Simulation summary

With WC, we obtain for MgZnO2 (P3m1) a V/N of 11.8 Å³ per atom.
With DFT-PBE, we obtain for Fe3CoNi2 (C2/m) (+1% isotropic strain within the (001) plane) a first-shell Ni bond distance (max.) of 2.554 angstrom and an out-of-plane strain normal to (001) of -1.159 %.
Calculations on IrAgCuAl9 (P4mm) (+2.25% isotropic strain within the (001) plane) with PBEsol+SOC yield an electronic density of states near the Fermi level (within about 0.4 eV) of 0.354 states/eV per atom.
With SCAN, we obtain for Pb2HgSn2Te5 (P4mm) an electronic density of states near the Fermi level (within about 0.2 eV) of 0.309 states/eV per atom.
Calculations on cubic BAs (F-43m) (+3.38% [110]/[001] shear strain) with DFT-PBEsol (remark: without LO-TO splitting) yield a highest optical phonon frequency at Γ of 707 cm^-1. As measured, unstrained BAs (zinc blende, F-43m) has a highest zone-centre phonon of 697.7 cm⁻¹ (single crystal, Raman spectroscopy).
Calculations on CdZn5Se6 (P3m1) (at the lattice parameters of CdZn5S6) with DFT (LDA) yield a calculated minimum direct energy gap of 1.319 eV. In experiments on unstrained CdZn5Se6 (alloy, F-43m), the band gap is 2.43 eV (295 K, free-exciton photoluminescence).
With DFT-PBEsol, we obtain for CuAlSSe (Pmm2) an electron effective mass of 0.17 mₑ.
With Stillinger-Weber (force field), we obtain for CdZnHg2Te4 (P-42m) a V/N of 32.4 Å³ per atom.
Calculations on MgCd2O3 (Cmc21) with DFT-PBE yield a ΔHf of -1.69 eV per atom.
With rVV10, we obtain for HfTaNbC3 (I4mm) a calculated band gap Eg of 0.00 eV.
With AM05, we obtain for BaSrBi (Imm2) (-3.6% isotropic strain within the (100) plane) a strain energy of 23.66 meV atom⁻¹ and a mean in-plane stress σ∥ (positive = tensile) of -2.711 GPa.
With DFT (LDA), we obtain for Ni4AuCuSn2 (R-3m) a lattice parameter a of 4.194 angstrom, a lattice constant c of 20.76 angstrom, a calculated density of 11.54 g/cm^3, an average nearest-neighbour interatomic distance of 2.509 angstrom, a d_min(Au–first shell) of 2.614 angstrom and a first-shell Au bond distance (max.) of 2.991 angstrom.